Calculated properties

According to HSE12, CoAg$_3$Cu$_2$ (C2/m) has a total magnetic moment per atom of 0.32 μB per atom. According to HSE06, the (11-20) surface of Fe2Co2PtNi (P-3m1) (8.1 Å film) (remark: doubtful: the cells may be in different spin or electronic states, so their differences needn't come from the stated change) has a total magnetic moment per atom of 1.93 μB per atom. At the PBEsol level, LiFePb2O6 (R3) shows a total magnetic moment per atom of 0.13 μB per atom. At the r2SCAN-L level, cubic perovskite strontium ferrate(IV) shows a total magnetic moment per atom of 0.71 μB per atom. Experimentally, it has a saturation moment per atom of 0.7 μB (in a saturating field, 4 K, pulsed-field magnetization along [111]). At the PBEsol level, a thin (110)-oriented layer of V$_2$Ga (≈11 Å thick, Ga → Al substitution at the outermost Ga sites) shows a total magnetic moment per atom of 0.27 μB per atom. At the HSE06 level, a Pd$_5$Ni(101) slab (P4/mmm) (5.3 Å thick film) shows a total magnetic moment per atom of 0.50 μB per atom. According to PBEsol, an YFe$_2$GeP(100) slab (I4mm) (7.7 Å thick film) has a total magnetic moment per atom of 0.32 μB per atom. According to PBEsol, orthorhombic Au₂CeGe₂ (No. 69) has a total magnetic moment per atom of 0.15 μB per atom. Experimentally, Au2CeGe2 (ThCr2Si2-type tetragonal, I4/mmm) has a saturation moment per atom of 0.372 μB (single crystal, in a saturating field, 2 K, magnetisation isotherm). According to vdW-DF-cx, Fe$_4$Co$_4$Si$_3$Ge (Pm) has a total magnetic moment per atom of 0.86 μB per atom. At the r²SCAN level, a Co$_3$Pd(100) slab (I4/mmm) (7.2 Å thick film) shows a total magnetic moment per atom of 1.53 μB per atom. At the MS0 level, a Co$_2$Cu$_5$(100) slab (Immm) (6.1 Å thick film) shows a total magnetic moment per atom of 0.55 μB per atom. According to r²SCAN, a PdNiF$_2$(11-20) slab (R-3m) (8.6 Å thick film) has a total magnetic moment per atom of 0.50 μB per atom. At the r²SCAN level, a Co$_2$Pd$_3$Ni$_2$(11-20) slab (R3m) (6.5 Å thick film) shows a total magnetic moment per atom of 0.95 μB per atom. According to vdW-DF-C09, Rh$_2$NiGe (Fm-3m) has a total magnetic moment per atom of 0.24 μB per atom. As measured, it has a saturation moment per atom of 0.1425 μB (4.2 K, magnetization). At the PBEsol+SOC level, the (10-10) surface of UCuGa (P63/mmc) (15.8 Å film) shows a total magnetic moment per atom of 0.70 μB per atom. At the PBEsol level, a thin (100)-oriented layer of CuFeSb (≈8 Å thick, Cu → Mn substitution at the outermost Cu sites) shows a total magnetic moment per atom of 1.28 μB per atom. At the r2SCAN+rVV10 level, LiFeO$_3$ (Pnna) (remark: not the ground state) shows a total magnetic moment per atom of 0.60 μB per atom. At the PBEsol level, a thin (100)-oriented layer of BaYb$_2$NiO$_5$ (≈7 Å thick, Ni → Pt substitution at the outermost Ni sites) (remark: doubtful) shows a total magnetic moment per atom of 0.22 μB per atom. At the r²SCAN level, PrCuSb$_2$ (P4/nmm) shows a total magnetic moment per atom of 0.54 μB per atom. When it is measured, the saturation moment per atom is 0.35 μB (layered tetragonal, single crystal, in a saturating field, along c, 3 K, SQUID magnetisation). According to optPBE-vdW, a NdY$_3$S$_6$(001) slab (P2$_1$/m) (10.6 Å thick film) has a total magnetic moment per atom of 0.30 μB per atom. According to EV93, a uranium dibismuthide(100) slab (P4/nmm) (11.0 Å thick film) (remark: not the ground state) has a total magnetic moment per atom of 0.73 μB per atom. According to PBEsol, a Hf$_3$MnIr$_2$(110) slab (P4/mmm) (9.2 Å thick film) has a total magnetic moment per atom of 0.18 μB per atom. According to r²SCAN, a CoPtNi$_2$(100) slab (I-4m2) (3.6 Å thick film) has a total magnetic moment per atom of 1.05 μB per atom. At the HSEsol level, Yb$_2$CoNi$_3$Si$_4$ (C222) shows a total magnetic moment per atom of 0.24 μB per atom. At the HSE06 level, a Li$_2$EuGeS$_4$(100) slab (I-42m) (13.0 Å thick film) shows a total magnetic moment per atom of 0.88 μB per atom. According to PBEsol, TiRh$_2$Fe (C2/m) has a total magnetic moment per atom of 0.55 μB per atom. At the PBEsol level, Ti$_4$Cu$_3$Ag$_3$ (Amm2) (remark: not the ground state) shows a total magnetic moment per atom of 0.19 μB per atom. According to HSE06, an InCrO$_2$(11-20) slab (R-3m) (4.5 Å thick film) has a total magnetic moment per atom of 0.75 μB per atom. According to HSE06, the (010) surface of Fe4Co4PtNi (Amm2) (5.4 Å film) has a total magnetic moment per atom of 2.19 μB per atom. At the MVS level, the (101) surface of TiHg (P4/mmm) (14.4 Å film) (remark: doubtful) shows a total magnetic moment per atom of 0.64 μB per atom. At the rVV10 level, a nanosheet of MnCaCl₆ (#5) (1 layer) shows a total magnetic moment per atom of 0.38 μB per atom. At the PBEsol level, Mn$_4$Co$_8$SnPb$_3$ (Pm-3m) shows a total magnetic moment per atom of 1.27 μB per atom.